compound  space group  system  theory  average volume per atom [Å3/atom]  observed
zinc sulfide (ZnS)  #156  -  PET-OMat-S (machine-learned potential)  20.2  ZnS (4-layer polytype, P63mc): volume 19.81 Å³/atom (diffraction)
SrPbNb2O6  P4/mmm  +2% biaxial strain in the (001) plane  optB88-vdW  13.9  -